When α-SrSiO3 is calculated with r2SCAN meta-GGA, the thermal expansion coefficient along the a axis at room temperature is 10.5 ×10⁻⁶ K⁻¹, the thermal expansion coefficient along the b axis at room temperature is 11.5 ×10⁻⁶ K⁻¹ and the lattice thermal expansion coefficient (1/c)(dc/dT) at room temperature is 8.9 ×10⁻⁶ K⁻¹.
We ran r2SCAN+rVV10 on alpha-V2O5 and found that its thermal expansion coefficient along the a axis at room temperature is -0.6 ×10⁻⁶ K⁻¹, its thermal expansion coefficient along the b axis at room temperature is -4.5 ×10⁻⁶ K⁻¹ and its lattice thermal expansion coefficient (1/c)(dc/dT) at room temperature is 43.0 ×10⁻⁶ K⁻¹. As measured, it has a linear thermal expansion coefficient of 17.2 10⁻⁶/K (303 to 902 K, X-ray powder diffraction) and a linear thermal expansion coefficient of 35.2 10⁻⁶/K (along c, 303 to 902 K, X-ray powder diffraction).
We ran r2SCAN meta-GGA on WC-type NbN [P-6m2] and found that its thermal expansion coefficient along the a axis at room temperature is 4.6 ×10⁻⁶ K⁻¹, its thermal expansion coefficient along the b axis at room temperature is 4.6 ×10⁻⁶ K⁻¹ and its lattice thermal expansion coefficient (1/c)(dc/dT) at room temperature is 4.1 ×10⁻⁶ K⁻¹. As measured, NbN (cubic, Fm-3m) has a linear thermal expansion coefficient of 10.1 10⁻⁶/K (293 to 1273 K). As measured, NbN (fcc, Fm-3m) has a linear thermal expansion coefficient of 10.1 10⁻⁶/K.
We ran r2SCAN+rVV10 on paraguanajuatite (Bi2Se3) and found that its thermal expansion coefficient along the a axis at room temperature is 13.4 ×10⁻⁶ K⁻¹, its thermal expansion coefficient along the b axis at room temperature is 13.4 ×10⁻⁶ K⁻¹ and its lattice thermal expansion coefficient (1/c)(dc/dT) at room temperature is 16.7 ×10⁻⁶ K⁻¹. Measurements on it find a linear thermal expansion coefficient of 11 10⁻⁶/K (in the basal plane, 270 K, powder X-ray diffraction) and a linear thermal expansion coefficient of 19 10⁻⁶/K (along c, 270 K, powder X-ray diffraction).
When YCoO3 [Pnma] is calculated with r2SCAN+U, the thermal expansion coefficient along the a axis at room temperature is 0.4 ×10⁻⁶ K⁻¹, the thermal expansion coefficient along the b axis at room temperature is 9.1 ×10⁻⁶ K⁻¹ and the lattice thermal expansion coefficient (1/c)(dc/dT) at room temperature is 9.9 ×10⁻⁶ K⁻¹.
When Fe5SiB2 [I4/mcm] is calculated with r2SCAN meta-GGA, the thermal expansion coefficient along the a axis at room temperature is 8.9 ×10⁻⁶ K⁻¹, the thermal expansion coefficient along the b axis at room temperature is 8.9 ×10⁻⁶ K⁻¹ and the lattice thermal expansion coefficient (1/c)(dc/dT) at room temperature is 6.1 ×10⁻⁶ K⁻¹.
We ran r2SCAN meta-GGA on B-Nb2O5 and found that its thermal expansion coefficient along the a axis at room temperature is 2.9 ×10⁻⁶ K⁻¹, its thermal expansion coefficient along the b axis at room temperature is 2.1 ×10⁻⁶ K⁻¹ and its lattice thermal expansion coefficient (1/c)(dc/dT) at room temperature is 3.4 ×10⁻⁶ K⁻¹. As measured, Nb2O5 (P2/m) has a linear thermal expansion coefficient of 5.87 10⁻⁶/K (powder, along c, 295 to 1273 K, high-temperature X-ray diffraction). As measured, Nb2O5 (phase not stated) has a linear thermal expansion coefficient of 2.6 10⁻⁶/K.
When Gd4Zr3O12 [P-1] is calculated with r2SCAN meta-GGA, the thermal expansion coefficient along the a axis at room temperature is 9.1 ×10⁻⁶ K⁻¹, the thermal expansion coefficient along the b axis at room temperature is 7.2 ×10⁻⁶ K⁻¹ and the lattice thermal expansion coefficient (1/c)(dc/dT) at room temperature is 3.7 ×10⁻⁶ K⁻¹.
We ran r2SCAN meta-GGA on alumotantite (AlTaO4) and found that its thermal expansion coefficient along the a axis at room temperature is 4.5 ×10⁻⁶ K⁻¹, its thermal expansion coefficient along the b axis at room temperature is 4.3 ×10⁻⁶ K⁻¹ and its lattice thermal expansion coefficient (1/c)(dc/dT) at room temperature is 4.8 ×10⁻⁶ K⁻¹.
When chalcopyrite AgAlSe2 [I-42d] is calculated with r2SCAN meta-GGA, the thermal expansion coefficient along the a axis at room temperature is 12.9 ×10⁻⁶ K⁻¹, the thermal expansion coefficient along the b axis at room temperature is 12.9 ×10⁻⁶ K⁻¹ and the lattice thermal expansion coefficient (1/c)(dc/dT) at room temperature is -6.2 ×10⁻⁶ K⁻¹.
When BaAl2O(BO3)2 [R32] is calculated with r2SCAN meta-GGA, the thermal expansion coefficient along the a axis at room temperature is -0.1 ×10⁻⁶ K⁻¹, the thermal expansion coefficient along the b axis at room temperature is -0.1 ×10⁻⁶ K⁻¹ and the lattice thermal expansion coefficient (1/c)(dc/dT) at room temperature is -6.1 ×10⁻⁶ K⁻¹.
When famatinite Cu3SbS4 is calculated with r2SCAN meta-GGA, the thermal expansion coefficient along the a axis at room temperature is 11.7 ×10⁻⁶ K⁻¹, the thermal expansion coefficient along the b axis at room temperature is 11.7 ×10⁻⁶ K⁻¹ and the lattice thermal expansion coefficient (1/c)(dc/dT) at room temperature is 11.8 ×10⁻⁶ K⁻¹.
When Mn2Ge [P63/mmc] is calculated with r2SCAN meta-GGA, the thermal expansion coefficient along the a axis at room temperature is 14.7 ×10⁻⁶ K⁻¹, the thermal expansion coefficient along the b axis at room temperature is 14.7 ×10⁻⁶ K⁻¹ and the lattice thermal expansion coefficient (1/c)(dc/dT) at room temperature is 24.0 ×10⁻⁶ K⁻¹.
When BaGe4O9 [P321] is calculated with r2SCAN meta-GGA, the thermal expansion coefficient along the a axis at room temperature is 5.3 ×10⁻⁶ K⁻¹, the thermal expansion coefficient along the b axis at room temperature is 5.3 ×10⁻⁶ K⁻¹ and the lattice thermal expansion coefficient (1/c)(dc/dT) at room temperature is 5.0 ×10⁻⁶ K⁻¹.
When VO [Pmmn] is calculated with r2SCAN+U, the thermal expansion coefficient along the a axis at room temperature is 5.9 ×10⁻⁶ K⁻¹, the thermal expansion coefficient along the b axis at room temperature is 8.5 ×10⁻⁶ K⁻¹ and the lattice thermal expansion coefficient (1/c)(dc/dT) at room temperature is 10.9 ×10⁻⁶ K⁻¹.
We ran r2SCAN meta-GGA on CaN2 [I4/mmm] and found that its thermal expansion coefficient along the a axis at room temperature is 24.0 ×10⁻⁶ K⁻¹, its thermal expansion coefficient along the b axis at room temperature is 24.0 ×10⁻⁶ K⁻¹ and its lattice thermal expansion coefficient (1/c)(dc/dT) at room temperature is 10.9 ×10⁻⁶ K⁻¹.
We ran r2SCAN meta-GGA on ZnS [P3m1] and found that its thermal expansion coefficient along the a axis at room temperature is 7.6 ×10⁻⁶ K⁻¹, its thermal expansion coefficient along the b axis at room temperature is 7.6 ×10⁻⁶ K⁻¹ and its lattice thermal expansion coefficient (1/c)(dc/dT) at room temperature is 7.0 ×10⁻⁶ K⁻¹. When ZnS (hexagonal, P63mc) is measured, the linear thermal expansion coefficient is 6.5 10⁻⁶/K (in the basal plane) and the linear thermal expansion coefficient is 4.6 10⁻⁶/K (along c).
When V3B2 [P4/mbm] is calculated with r2SCAN meta-GGA, the thermal expansion coefficient along the a axis at room temperature is 5.6 ×10⁻⁶ K⁻¹, the thermal expansion coefficient along the b axis at room temperature is 5.6 ×10⁻⁶ K⁻¹ and the lattice thermal expansion coefficient (1/c)(dc/dT) at room temperature is 4.8 ×10⁻⁶ K⁻¹.
When Ba5Ta4O15 [P-3m1] is calculated with r2SCAN meta-GGA, the thermal expansion coefficient along the a axis at room temperature is 10.1 ×10⁻⁶ K⁻¹, the thermal expansion coefficient along the b axis at room temperature is 10.1 ×10⁻⁶ K⁻¹ and the lattice thermal expansion coefficient (1/c)(dc/dT) at room temperature is 12.1 ×10⁻⁶ K⁻¹.
We ran r2SCAN meta-GGA on Mg3Nb6O11 [P-3m1] and found that its thermal expansion coefficient along the a axis at room temperature is 4.7 ×10⁻⁶ K⁻¹, its thermal expansion coefficient along the b axis at room temperature is 4.7 ×10⁻⁶ K⁻¹ and its lattice thermal expansion coefficient (1/c)(dc/dT) at room temperature is 6.4 ×10⁻⁶ K⁻¹.
We ran r2SCAN meta-GGA on gamma-B and found that its thermal expansion coefficient along the a axis at room temperature is 3.0 ×10⁻⁶ K⁻¹, its thermal expansion coefficient along the b axis at room temperature is 3.1 ×10⁻⁶ K⁻¹ and its lattice thermal expansion coefficient (1/c)(dc/dT) at room temperature is 7.6 ×10⁻⁶ K⁻¹. Experiment gives B (R-3m) a linear thermal expansion coefficient of 6.4 10⁻⁶/K (in the basal plane, 298 to 1280 K, synchrotron X-ray powder diffraction) and a linear thermal expansion coefficient of 5.4 10⁻⁶/K (along c, 298 to 1280 K, synchrotron X-ray powder diffraction).
We ran r2SCAN meta-GGA on Ti2AlC MAX phase [P63/mmc] and found that its thermal expansion coefficient along the a axis at room temperature is 7.0 ×10⁻⁶ K⁻¹, its thermal expansion coefficient along the b axis at room temperature is 7.0 ×10⁻⁶ K⁻¹ and its lattice thermal expansion coefficient (1/c)(dc/dT) at room temperature is 6.4 ×10⁻⁶ K⁻¹. When it is measured, the linear thermal expansion coefficient is 8.1 10⁻⁶/K (average over a and c axes, X-ray diffraction) and the linear thermal expansion coefficient is 10 10⁻⁶/K (211 MAX phase, along c, high-temperature diffraction).
We ran r2SCAN meta-GGA on NiPt3Si4 [P21/m] and found that its thermal expansion coefficient along the a axis at room temperature is 10.0 ×10⁻⁶ K⁻¹, its thermal expansion coefficient along the b axis at room temperature is 4.2 ×10⁻⁶ K⁻¹ and its lattice thermal expansion coefficient (1/c)(dc/dT) at room temperature is 14.3 ×10⁻⁶ K⁻¹.
We ran r2SCAN meta-GGA on BaSrO2 [R-3m] and found that its thermal expansion coefficient along the a axis at room temperature is 14.2 ×10⁻⁶ K⁻¹, its thermal expansion coefficient along the b axis at room temperature is 14.2 ×10⁻⁶ K⁻¹ and its lattice thermal expansion coefficient (1/c)(dc/dT) at room temperature is 13.1 ×10⁻⁶ K⁻¹.